DFT results

Q: What does EV93 give for Al$_{2}$InNP$_{2}$ (Imm2) (+1.5% equibiaxial strain in (001))?
A: The theoretical smallest direct gap is 1.356 eV.

Task: estimate the MACE-MPA-0 (machine-learned potential) result for Zr3VCN (Imm2).
Answer: energy of formation -0.8 eV per atom

Task: estimate the rVV10 result for Al$_{2}$AgCuC$_{2}$O$_{2}$Cl$_{8}$ (P1) (uniaxially strained by -1.5% along [010]) (remark: without LO-TO splitting).
Answer: top optical phonon 2111 cm⁻¹

Q: What does revM06 give for cubic Na$_{3}$Sb (Fm$\bar{3}$m) (uniaxially strained by -0.5% along [001])?
A: The theoretical band gap is 2.7 eV.
Experimentally, unstrained Na3Sb (α, P63/mmc) has a band gap of 1.1 eV.

Task: estimate the LDA result for alpha-PbO (uniaxially strained by +0.8% along [100]).
Answer: volume 19 Å³ per atom
Experimentally, unstrained PbO (P4/nmm) has a volume of 19.83 Å³/atom (295 K, diffraction).

Q: What does HSE06 give for Al$_{3}$Pt$_{4}$Ti (P4/mmm)?
A: The lowest optical phonon at the zone centre (negative if imaginary) is -53.71 cm⁻¹.

Q: What does r2SCAN give for GeInF$_{5}$ (C2/c) (with the lattice vectors of GeBiF$_{5}$)?
A: The lowest optical phonon at the zone centre (negative if imaginary) is -65.18 cm⁻¹, the mean electronic relative permittivity is 2.407 and the long-wavelength refractive index (mean over directions) is 1.552.

Task: estimate the PBEsol result for Cr$_{3}$N (P6$_{3}$22) (-3% equibiaxial strain in (0001)).
Answer: density of states within about 0.2 eV of the Fermi level 0.899 states/eV per atom, energy relative to the unstrained cell 29.56 meV/atom and mean in-plane stress, positive in tension -16.71 GPa